Computed values

Dy4GaSbS9 (Aea2) was studied in BLYP, where its a-axis lattice constant equals 13.777 Å, its cell length b equals 14.272 Å and its unit-cell edge length c equals 14.605 Å. Experimentally, it has a = 13.476, b = 13.81, c = 14.011 Å (293 K, diffraction, on the paper's own axes).
Within r²SCANh, Sr$_{2}$V$_{3}$O$_{18}$Se$_{5}$ (Pnma) is found to have an atomic volume of 14 Å³/atom. In the lab, Sr2V3O18Se5 (Pnma) shows a volume of 14.57 Å³/atom (293 K, diffraction).
Within revPBE+D3, strontium azide (Fddd) is found to have an atomic volume of 15 Å³/atom.
perovskite TiYO$_{3}$ was studied in optB86b-vdW, where its atomic volume equals 11 Å³/atom. Experimentally, TiYO3 (Pnma) has a volume of 11.55 Å³/atom (293 K, diffraction).
Within r²SCAN0, rock salt lead selenide is found to have an atomic volume of 29 Å³/atom. In experiments on it, the volume is 28.71 Å³/atom (diffraction).
Within r²SCANh, monoclinic gallium(III) sulfide (Cc) (remark: without LO-TO splitting) is found to have a highest optical phonon frequency at Γ of 413 1/cm. As measured, it has a highest zone-centre phonon of 407 cm⁻¹ (powder, Raman scattering).
Bi$_{2}$Ge$_{3}$O$_{9}$ (P6$_{3}$/m) was studied in r2SCAN meta-GGA, where its isotropic shear modulus equals 34.9 GPa, its Young's modulus of a randomly oriented polycrystal equals 84.9 GPa, its Poisson's ratio of a randomly oriented polycrystal equals 0.216, its c$_{11}$ equals 110 GPa, its c$_{12}$ equals 16.4 GPa and its c$_{13}$ equals 30.3 GPa.
Within PBE+D3, xenotime ytterbium phosphate is found to have an Yb spin magnetic moment m$_{s}$ of 0.82 μB.
Within SCAN, AgTe (Pnma) (remark: it relaxed far from the starting structure) is found to have an a-axis lattice constant of 19.855 Å, a cell length b of 8.888 Å and a unit-cell edge length c of 4.721 Å. As measured, it has a = 20.1, b = 8.882, c = 4.614 Å (diffraction, on the paper's own axes).
Within vdW-DF-cx, Na3AlF6 (P21/c) is found to have a calculated bandgap of 7.0 eV.
monazite-type strontium selenate was studied in HSE06 hybrid DFT, where its calculated smallest valence-to-conduction band separation at the same k-point equals 6.02 eV.
Within DFT (PBEsol), filled skutterudite Fe$_{4}$CaSb$_{12}$ is found to have a P-wave velocity of 4.63 km/s, a speed of sound (shear) of 2.61 km/s and a T$_{Debye}$ of 306 K.
CuAl2-type iron digermanide was studied in r²SCAN+rVV10, where its a-axis lattice constant equals 5.884 Å and its unit-cell edge length c equals 4.889 Å. When it is measured, a = 5.9, c = 4.94 Å (tetragonal).
Within revPBE+D3, magnesium chromite (Cmcm) is found to have a Cr spin magnetic moment m$_{s}$ of 2.26 μB. In the lab, MgCr2O4 (I41/amd) shows an ordered moment of 2.08 μB (for Cr, neutron diffraction).
C15 Al$_{2}$Lu was studied in r²SCANh, where its atomic volume equals 19 Å³/atom.
Within r²SCAN+rVV10, LaPdBi (F-43m) is found to have a cohesive energy E$_{coh}$ of 4.83 eV/atom.
titanium trisulfide (P2$_{1}$/m) was studied in rev-vdW-DF2 (remark: without LO-TO splitting), where its highest optical phonon frequency at Γ equals 532 1/cm. Experiment gives TiS3 (P21/m) a highest zone-centre phonon of 559 cm⁻¹ (Ag diatomic S-S stretch, Raman).
Within HSEsol, InZr$_{2}$C MAX phase is found to have a bulk modulus of 136 GPa. In experiments on it, the bulk modulus is 127 GPa (MAX phase).
Within DFT-LDA, rock-salt TmAs (Fm-3m) is found to have an a-axis lattice constant of 5.594 Å. In the lab, it shows a = 5.711 Å (NaCl type).
Within BLYP, Reuss's bound, as under hydrostatic pressure, rhenium tetraboride (P6$_{3}$/mmc) is found to have a bulk modulus of 273 GPa.
Within BEEF-vdW, MgIn2S4 (Imma) is found to have an enthalpy of formation of -0.8 eV/atom.
Within PBE+D3, potassium perchlorate (Pnma) is found to have an ε$_{inf}$ of 2.24.
Within r²SCAN+rVV10, FeB-type manganese monoboride is found to have a Mn spin magnetic moment m$_{s}$ of 2.14 μB.
Within r²SCAN+rVV10, Hg$_{3}$Tl$_{2}$Se$_{4}$ (C2/c) is found to have an atomic volume of 28 Å³/atom. Experiment gives Hg3Tl2Se4 (C2/c) a volume of 27.26 Å³/atom (293 K, diffraction).
orthorhombic gadolinium manganite was studied in PBE0, where its calculated smallest valence-to-conduction band separation at the same k-point equals 2.95 eV.
calcium tungstate (I4$_{1}$/a) was studied in HSEsol (remark: the highest polar mode's), where its zone-center TO phonon frequency equals 813 1/cm.
Within B3LYP, RbPSe$_{6}$ (Pca2$_{1}$) (remark: it relaxed far from the starting structure) is found to have an enthalpy of formation of -0.4 eV/atom.
Within PBE+D3, red lead (Pb$_{3}$O$_{4}$) is found to have an atomic volume of 19 Å³/atom. In the lab, it shows a volume of 18.20 Å³/atom (293 K, diffraction).
Within DFT-LDA, Mn$_{2}$Sc Laves phase is found to have an enthalpy of formation of -0.1 eV/atom.
Within vdW-DF-cx, hexagonal pentatitanium trisilicide is found to have an atomic volume of 15 Å³/atom. Experiment gives Ti5Si3 (P63/mcm) a volume of 15.57 Å³/atom (diffraction).
Within revTPSS, brownmillerite dicalcium ferrite is found to have an enthalpy of formation of -2.1 eV/atom. As measured, it has a formation enthalpy of -511.3 kcal/mol (298 K).
corundum-type vanadium sesquioxide was studied in rVV10, where its P-wave velocity equals 8.19 km/s, its speed of sound (shear) equals 4.35 km/s and its T$_{Debye}$ equals 666 K. In the lab, it shows a longitudinal speed of sound of 7.517 km/s (α-Al2O3 type (trigonal), single crystal, 273 K, Hill average, ultrasonic pulse), a transverse speed of sound of 4.058 km/s (α-Al2O3 type (trigonal), single crystal, 273 K, Hill average, ultrasonic pulse) and a Debye temperature of 625.2 K (α-Al2O3 type (trigonal), single crystal, 298 K, from elastic constants, from Hill average moduli, ultrasonic pulse).